With r2SCAN, we obtain for Au3In (Pm-3m) (remark: without LO-TO splitting) a maximum zone-center phonon frequency (no LO-TO splitting) of 131 cm^-1.
With HSE06, we obtain for PtP2O2 (R-3m, rhombohedral) (external pressure of 3 GPa) a calculated electronic band gap of 0.00 eV.
Calculations on Be2CuScTe4 (I-42m, tetragonal) with PBEsol yield a volume per atom of 25.6 Å³/atom.
With r2SCAN+D3(BJ), we obtain for cubic SrCl2 (-1.6% strain applied along the [110] axis) a volume per atom of 27.9 Å³/atom. Experiment gives unstrained SrCl2 (Fm-3m) a volume of 28.30 Å³/atom (diffraction).
With LDA, we obtain for Li2TiN2 (P-3m1, trigonal) (+2.4% strain applied along the [1-100] axis) a calculated electronic band gap of 0.78 eV.
With HSE06, we obtain for Ga2AlBN4 (P-42m) a calculated minimum vertical band gap of 4.282 eV.
With r2SCAN, we obtain for NaAgF2 (P21/m, monoclinic) (-1% strain applied along the [100] axis) a d_max from Ag to its first coordination shell of 2.871 angstrom and a mean strain normal to the load axis of 0.361 %.
With PET-OMat-S (machine-learned potential), we obtain for Ti4Pt (R-3m) a Voigt–Reuss–Hill shear modulus of 49.73 GPa, an E_VRH of 132.1 GPa, a stiffness matrix element C11 of 191.8 GPa, a stiffness matrix element C12 of 108.8 GPa, a stiffness matrix element C13 of 78.59 GPa and a stiffness matrix element C33 of 238.8 GPa.
Calculations on MoNi3 (Pmmm) with MACE-MPA-0 (machine-learned potential) yield a ΔE_f of 0.00 eV atom⁻¹.
Calculations on Ge3Se5O (P1, triclinic) with r2SCAN yield a ΔE_f of -0.42 eV atom⁻¹.
With PBEsol, we obtain for Lu5ScWO12 (P1, triclinic) a Debye characteristic temperature from elastic data of 411.1 K.
With PBEsol, we obtain for Au2ZnSiSe4 (I-4, tetragonal) a ΔE_f of -0.22 eV atom⁻¹.